According to N12, the rhombohedral ordered In0.25Al0.75Sb(11-20) surface (R3m) (4.4 Å thick film) has an ionization energy of 4.8 eV.

At the rVV10 level, NbW2MoS8 (Pm) shows a bulk modulus of 58 GPa.

According to r2SCAN+rVV10, the rhombohedral Ti2Fe3Sb2(11-20) surface (R3m) (8.3 Å thick film) (remark: doubtful: it includes the strain energy of another functional's geometry) has a surface energy of 2.2 J/m2.

At the PBEsol+DMFT level, a neutral Sn-on-Fe antisite defect (Sn_Fe) (next to 12 Fe and 2 Sn) in trigonal Fe5Sn (P-3m1) (periodic cell with 36 atoms) shows a largest lasting moment of a d shell in the paramagnet of 2.268 μB and a largest instantaneous moment of a d shell of 2.572 μB.

At the r2SCAN meta-GGA level, the monoclinic Sc2Au2Zn3(100) surface (C2/m) (8.8 Å thick film) shows a density of states within about 0.2 eV of the Fermi level of 0.683 states/eV per atom.

At the r2SCAN meta-GGA level, the tetragonal Zr4Ag(101) surface (I4/mmm) (9.4 Å thick film) shows a work function of 3.4 eV.

According to HSE06 hybrid DFT, the rhombohedral LaRuCo2(11-20) surface (R3m) (4.1 Å thick film) (remark: doubtful: it includes the strain energy of another functional's geometry) has a surface energy of 1.4 J/m2.

According to HSE06 hybrid DFT, neutral interstitial H (H_i) in tetragonal Sc4BiSb2 (I-42d) (vs. pure elements, 28 atoms/cell) (remark: doubtful: it includes the strain energy of another functional's geometry) has a formation energy of -0.3 eV.

According to HISS, a (110) slab of Ti3RhPt2 (~8 Å thick ({110} of the parent tetragonal lattice), outermost Pt replaced by Pd) (remark: doubtful) has a work function of 4.0 eV.

According to r2SCAN meta-GGA, a neutral Ta-on-Mo antisite defect (Ta_Mo) in trigonal Ta2WMoN4 (P3m1) (vs. pure elements, 32 atoms/cell) has a formation energy of -1.4 eV.

At the PET-OMat-S (machine-learned potential) level, CoPt2Al4 (R-3m) shows a volume of 15 Å³/atom.

According to r2SCAN meta-GGA, Co2Rh3PtNi2 (Cm) has a net magnetic moment of 1.1 μB/atom.

At the rev-vdW-DF2 level, a neutral Sr-site vacancy (V_Sr) (next to 3 Pd) in tetragonal Sr8Pd5Au (I-4) (periodic cell with 28 atoms) shows a density of states within about 0.4 eV of the Fermi level of 0.438 states/eV per atom.

At the r2SCAN meta-GGA level, trigonal CuGe4 (P3121) shows a lattice constant a of 6.143 Å, a lattice constant c of 8.258 Å, a density of 6.536 g/cm³, a mean distance to the nearest neighbour of 2.512 Å and a mean distance from Ge to its 8 nearest neighbours of 2.798 Å.

At the GGA-PBEsol level, Ru substituting for Ir in ZrTaIr2 (P4/mmm) (1 in 16) shows a density of states within about 0.4 eV of the Fermi level of 0.741 states/eV per atom.

At the r2SCAN meta-GGA level, a neutral As-on-In antisite defect (As_In) (next to 1 As and 3 Sb) in monoclinic In2Al5As6Sb (Cm) (vs. pure elements, 42 atoms/cell) shows a formation energy of 0.8 eV.

At the r2SCAN meta-GGA level, Cu12Al3Ag (C2/m) (remark: doubtful: the k-mesh, or the interpolation on it, may be too coarse) shows a density of states within about 0.4 eV of the Fermi level of 0.291 states/eV per atom and an energy of mixing from Cu3Al and Cu3Ag in the Immm structure of 6.398 meV/atom.

At the HSE06 hybrid DFT level, a neutral P interstitial in Ta2O5 (Cmmm) (28-atom cell, from the pure elements) (remark: doubtful: it includes the strain energy of another functional's geometry) shows a formation energy of 3.5 eV.

At the vdW-DF2 level, a 2D sheet of Y2CI2 shows a computed widest gap near the Fermi level of 0.651 eV and a computed gap between filled and empty levels of 0.651 eV.

At the GGA-PBEsol level, trigonal MgTlO6I (P312) shows a lowest optical phonon at the zone centre (negative if imaginary) of 87.76 cm⁻¹.

At the GGA-PBEsol level, monoclinic Ba2GeO2Te2 (P21/m) shows a computed band gap of 0.7 eV.

At the r2SCAN meta-GGA level, a Pt-on-Si substitution (Pt_Si) in tetragonal FeSi2 (P4/mmm) (25% Pt substitution) shows a density of states within about 0.4 eV of the Fermi level of 0.779 states/eV per atom.

At the r2SCAN meta-GGA level, hexagonal Sc5Bi3S (P63/mcm) shows a formation energy of -1.1 eV/atom.

At the HSE06 hybrid DFT level, 1T-PtSe2 (P-3m1) shows a density of states within about 0.4 eV of the Fermi level of 0.198 states/eV per atom.

According to LDA (VWN), rhombohedral La2YB6 (R-3m) (remark: doubtful: it includes the strain energy of another functional's geometry) has an energy of mixing from YB2 and LaB2 in the P6/mmm structure of 48.99 meV/atom.

According to GGA-PBEsol, a neutral native Mg interstitial (Mg_i) in trigonal CaMg6Y2 (P-31m) (periodic cell with 54 atoms) has a density of states within about 0.4 eV of the Fermi level of 0.812 states/eV per atom.

At the r2SCAN meta-GGA level, a neutral W-on-Mo antisite defect (W_Mo) in cubic ordered W0.25Mo0.75 (Pm-3n) (32-atom cell, W-rich growth conditions) shows a formation energy of 0.1 eV.

At the HSE06 hybrid DFT level, a Pb-on-Ag substitution (Pb_Ag) in monoclinic Ag2SiTe3 (Cm) (substituted fraction x = 1/12) shows a substitution energy of 0.9 eV.

According to DFT-LDA, the (010) surface of V2CuGa (P21/m) (6.2 Å film) has a density of states within about 0.2 eV of the Fermi level of 0.879 states/eV per atom.

According to r2SCAN meta-GGA, a neutral O-site vacancy (V_O) (next to 2 Mg and 4 Zn) in monoclinic ordered Mg0.25Zn0.75O (P21/m) (vs. pure elements, 32 atoms/cell) has a formation energy of 5.3 eV.

According to r2SCAN meta-GGA, a neutral Sn-site vacancy (V_Sn) (next to 3 La and 6 Mg) in trigonal MgLaSn (P31m) (periodic cell with 27 atoms) has a mean outward shift of the defect site's first shell of neighbours of -0.136 Å and a largest shift of a host atom of 0.170 Å.

At the GGA-PBEsol level, a Re-on-Nb substitution (Re_Nb) in monoclinic wolframite ScNbO4 (substituted fraction x = 1/4) shows a computed widest gap near the Fermi level of 2.251 eV and a computed gap between filled and empty levels of 0.141 eV. When undoped ScNbO4 (monoclinic wolframite-type, P2/c) is measured, the band gap is 4.8 eV (powder, UV-vis diffuse reflectance).